When bulk PbCl2 (orthorhombic, Pnma) is measured, the band gap is 4.86 eV (5 K, from n=1 and n=2 excitons, assumed hydrogenic, exciton series). HSE06 predicts that the (110) face of PbCl$_{2}$ (lead(II) chloride) (#225) (slab thickness = 7.3 Å) has a calculated bandgap energy of 4.11 eV.
PBE predicts that TiHfGeSi$_{3}$(100) surface (#5) (slab thickness = 8.6 Å) has an electronic DOS in a window of about ±0.2 eV centered on the Fermi energy of 0.459 states/eV per atom.
MS2 predicts that $\mathrm{C_{N}}$ in TiHfBN (#160) (25% C-doped) has an electronic DOS in a window of about ±0.4 eV centered on the Fermi energy of 0.258 states/eV per atom.
PBE+D3 predicts that the (001) surface of GeSiO4 (P21) (21.4 Å film) has an E$_{vac}$ − E$_{CBM}$ of 5.53 eV.
r²SCAN gives half-Heusler niobium iron antimonide(110) surface (slab thickness = 6.2 Å) a nearest-neighbor distance averaged over all atoms of 2.475 Å, a film thickness (nucleus to nucleus) of 4.474 Å and a shortest interatomic distance of 2.397 Å.
PBEsol predicts that Pd$_{2}$GeSi(100) surface (#31) (slab thickness = 5.2 Å) has a calculated bandgap energy of 0.00 eV.
r²SCAN predicts that a neutral B vacancy (site 2 of 4) in B6P5N (Cm) (36-atom cell, from the pure elements) has an E$_{form}$ of 3.54 eV.
HSE06@PBE predicts that the (010) face of HfZrO$_{4}$ (HZO) (#59) (slab thickness = 5.4 Å) has a calculated minimum direct band gap of 4.310 eV.
SevenNet-0 (machine-learned potential) gives a neutral H interstitial in PtPdNi2 (Pmmm) (32-atom cell, from the pure elements) an E$_{form}$ of -0.29 eV.
PBE gives a neutral Ba vacancy in Ba2TiSnO6 (Fm-3m) (30-atom cell) (remark: doubtful: the moment doesn't fit the electron count, so bands are partly filled on this k-mesh) a net spin magnetisation per cell of 1.897 μ_B and a highest spin magnetic moment among all atomic sites of 0.164 μ_B.
PET-OMat-S (machine-learned potential) gives ZrBeSi (P63/mmc) a formation energy from the elements of -0.75 eV/atom.
In the lab, InS (Pnnm) shows a band gap of 2.07 eV (β, orthorhombic, indirect). HSE06@PBE predicts that orthorhombic indium monosulfide has a calculated bandgap energy of 1.53 eV.
PBE predicts that $\mathrm{Al_{Ni}}$ (10-fold site) in Ni$_{3}$PtGe$_{2}$Si$_{2}$ (#38) (site fraction 1/12) has an electronic DOS in a window of about ±0.4 eV centered on the Fermi energy of 0.357 states/eV per atom.
PBE gives NbTaHf$_{2}$B$_{8}$ (#47) (remark: doubtful: it includes the strain energy of another functional's geometry) a formation energy from the elements of -0.88 eV/atom.
PET-MAD-S 1.6 (machine-learned potential) gives $\mathrm{V_{S}}$[0] in Pb$_{3}$S$_{2}$Se (#71) (30-atom supercell, elemental reference states) an E$_{form}$ of 2.88 eV.
In experiments on Al0.5Ga1.5O3 (alloy, monoclinic beta, C2/m), the band gap is 5.15 eV (film, XPS energy loss onset). r2SCAN0 predicts that $\mathrm{Ga_{Al}}$[0] in AlGa$_{3}$O$_{6}$ (#146) (40-atom host supercell) has a calculated largest E$_{g}$ near the Fermi energy of 6.443 eV and a calculated highest occupied to lowest unoccupied eigenvalue gap of 6.443 eV.
PBEsol predicts that the (001) surface of BaSiN2 (Cmce) (3.8 Å film) has an E$_{vac}$ − E$_{CBM}$ of 1.50 eV.
PBE gives $\mathrm{Au_{Ir}}$ in A15 IrCr$_{3}$ (12.5% Au-doped) (remark: doubtful) an electronic DOS in a window of about ±0.4 eV centered on the Fermi energy of 1.407 states/eV per atom.
LDA predicts that a neutral Mg vacancy in Mg2Cu3Ag (R-3m) (24-atom cell) has an electronic DOS in a window of about ±0.4 eV centered on the Fermi energy of 0.348 states/eV per atom.
r²SCAN gives WC-type niobium mononitride(11-20) surface (slab thickness = 4.4 Å) an electronic DOS in a window of about ±0.2 eV centered on the Fermi energy of 0.781 states/eV per atom.
PBE gives Ti$_{5}$ZrO$_{6}$ (#174) a density ρ of 5.379 g/cm3, a nearest-neighbor distance averaged over all atoms of 2.043 Å, a unit-cell parameter a of 5.082 Å, a lattice parameter c of 5.888 Å, an average nearest-neighbor distance around Ti (CN = 3) of 2.077 Å and an average nearest-neighbor distance around Zr (CN = 3) of 2.197 Å.
PET-OMAD-S (machine-learned potential) predicts that $\mathrm{V_{Ta}}$[0] in SnTa$_{6}$Ge (#200) (32-atom supercell, elemental reference states) has an E$_{form}$ of 2.13 eV.
PBEsol+D3(BJ) gives HgBaO$_{2}$(11-20) surface (#166) (slab thickness = 8.4 Å) a valence band maximum below the vacuum level of 3.47 eV.
revPBE gives the (11-20) surface of B2NP (P3m1) (8.6 Å film) an E$_{vac}$ − E$_{CBM}$ of 3.68 eV.